Computed values

PbSnBi2 (space group I-42d) by DFT-HSE06 => computed bandgap 0.00 eV
YPdAs2 (space group P4/nmm) by HISS => DOS within ~0.2 eV of EF 0.563 states/eV per atom
CoPd4 (space group I4/m), collinear AFM, moments changing sign from one (101) plane to the next by DFT-PBEsol => volumetric mass density 11.60 g/cc, average distance from each atom to its closest neighbor 2.673 Å
Zr6PtSe2 (space group P-62m) by DFT-r2SCAN => formation energy from the elements -0.94 eV atom⁻¹
FeMoSe4Cl (space group P4/nmm) by sX-LDA => computed bandgap 0.00 eV
Cd2ZnGe2O7 (space group P-421m) by MS2 (remark: doubtful: it includes the strain energy of another functional's geometry) => formation energy from the elements -1.43 eV atom⁻¹
Pb2HgSnTeSe3 (space group Pm), at 6 GPa by optB88-vdW => DOS within ~0.2 eV of EF 0.197 states/eV per atom
HfCrIr6 (space group P4/mmm) by SevenNet-l3i5 (machine-learned potential) => lowest Γ-point phonon frequency excluding acoustic modes (imaginary reported as negative) 85.50 cm-1
RbCd4Bi3 (space group P4/mmm) by DFT-PBEsol => volume 31.6 A^3/atom
TlVF8 (space group Amm2), +2% uniaxial strain along [001] by WC => electron band mass 0.49 m_e
chalcopyrite ZnSnAs2 (space group I-42d), -1.5% isotropic strain within the (001) plane by N12 => strain energy per atom 3.409 meV/atom, mean biaxial stress (tension positive) -1.410 GPa
TaPt8 (space group I4/mmm) by DFT-r2SCAN => a 8.412 Å, length of lattice vector c 3.933 Å, volumetric mass density 20.78 g/cc, average distance from each atom to its closest neighbor 2.752 Å
Ta4Ir3 (space group P6/mmm) by DFT-HSE06 => DOS within ~0.2 eV of EF 0.463 states/eV per atom
YbB12 (space group Fm-3m) by DFT-PBEsol (remark: without LO-TO splitting) => highest phonon wavenumber at q = 0 (without LO–TO splitting) 1056 cm-1
ZnO (space group P3m1), +1.2% isotropic strain within the (0001) plane by PET-OMAD-S (machine-learned potential) => volume 12.0 A^3/atom [measured: unstrained ZnO (P63mc): volume = 11.90 Å³/atom (293 K, diffraction)]
Au7Ag (space group Fm-3m) by r2SCAN+rVV10 => DOS within ~0.2 eV of EF 0.287 states/eV per atom
NiRh2Al3 (space group P-3m1) by PET-OMat-S (machine-learned potential) => volume 13.1 A^3/atom
Fe3CoNi8 (space group Cmmm) by mBEEF => DOS within ~0.4 eV of EF 0.527 states/eV per atom, spin polarization near EF -48.15 %, maximum local spin moment 3.103 μ_B
Mg3CuZn2CdSi2 (space group Amm2) by BEEF-vdW (remark: doubtful: it includes the strain energy of another functional's geometry) => formation energy from the elements 0.00 eV atom⁻¹
Cs3Na6SbAs2O12 (space group I222), applied [010]–[001] shear of +3% by DFT-PBEsol => strain energy per atom 0.845 meV/atom, τ 0.522 GPa
GeH4 (space group Cmcm) by DFT (LDA) => DOS within ~0.2 eV of EF 0.126 states/eV per atom, total energy with respect to the P212121 structure 133.9 meV/atom
MoCo7 (space group P-6m2) by HSE12s (remark: doubtful: the cell isn't fully relaxed) => DOS within ~0.2 eV of EF 0.497 states/eV per atom, spin polarization near EF -16.29 %, maximum local spin moment 2.532 μ_B
C8H18N2Te4 (space group C2/m) by r2SCAN+D3(BJ)-ATM => electron band mass 1.02 m_e
VTa8 (space group I4/mmm) by HSE03 => computed bandgap 0.00 eV